With PBEsol, we obtain for a neutral interstitial B atom (B_i) in epsilon-zirconium dihydride in #139 (supercell size: 24 atoms) a density of electronic states g(E) within roughly 0.4 eV on either side of the Fermi level of 0.261 states/eV per atom.
Calculations on Ge substituting for As (GeAs) (5-fold site) in LaIr2As2 in #67 (substituted fraction x = 1/12) with PBE yield a density of electronic states g(E) within roughly 0.4 eV on either side of the Fermi level of 0.532 states/eV per atom.
With PBE+D3(BJ), we obtain for alpha-gallium(II) telluride an average volume per atom of 29.5 A^3/atom. Experimentally, it has a volume of 29.94 Å³/atom (diffraction).
Calculations on the (010) face of InGa2AlP4 in #8 (t_film = 4.0 Å) with PBE0@PBE yield a computed minimum direct band gap of 3.544 eV.
Calculations on alumotantite (aluminium tantalate) with r2SCAN yield a computed max. energy gap near E_F of 3.906 eV and a computed electronic gap between occupied and empty levels of 3.906 eV.
Calculations on a neutral interstitial Li atom (Li_i) in cubic barium fluoride in #225 (24-atom supercell, F-rich conditions) with PBE+D4 (remark: doubtful: it includes the strain energy of another functional's geometry) yield an energy of formation of 2.12 eV.
With HSEsol, we obtain for zincblende Si0.5Ge0.5 a computed max. energy gap near E_F of 1.117 eV and a computed electronic gap between occupied and empty levels of 1.117 eV. When Si0.5Ge0.5 (alloy, amorphous) is measured, the optical gap is 1.45 eV (film, hydrogenated a-Si,Ge:H, about 50 at.% Ge, glow discharge, Tauc plot).
With LDA, we obtain for a neutral Mg interstitial in wurtzite MgS in P63mc (under +1.6% of biaxial strain in the (0001) plane, 36-atom cell) a computed max. energy gap near E_F of 2.345 eV and a computed electronic gap between occupied and empty levels of 0.000 eV.
With HSE06@PBE, we obtain for the (100) face of Si2CN4 in #41 (t_film = 8.3 Å) an electron affinity χ of 2.36 eV.
With MACE-MPA-0 (machine-learned potential), we obtain for FeBC in #186 (remark: doubtful: it relaxed to a cell whose proportions differ from the given one's by over 8%) an average volume per atom of 7.0 A^3/atom.
With LAK, we obtain for the (11-20) surface of AlBAs2 in R3m (5.5 Å film) (remark: doubtful: it includes the strain energy of another functional's geometry) a surface energy σ of 0.72 J/m².
With HSE06@PBE, we obtain for the (110) face of zincblende tin carbide (H-capped slab of thickness 8.9 Å) a computed bandgap of 2.52 eV.
With revPBE, we obtain for C substituting for N (CN) in ordered Ta0.5Nb0.5N in #174 (16.7% C substitution) a density of electronic states g(E) within roughly 0.4 eV on either side of the Fermi level of 0.132 states/eV per atom.
With HSEsol, we obtain for the (11-20) surface of CdHgZnTe3 in P3m1 (9.0 Å film) a VBM depth below vacuum of 5.66 eV.
With r2SCAN+D3(BJ)-ATM, we obtain for the (110) face of thorite (thorium orthosilicate) (t_film = 12.6 Å) a computed minimum direct band gap of 4.795 eV.
With PBE, we obtain for the (100) surface of Ni2InBi in Pmn21 (4.1 Å film) a mean nearest-neighbour distance of 2.542 angstrom, a slab thickness between the outermost nuclei of 3.651 angstrom and a shortest interatomic distance d_min of 2.500 angstrom.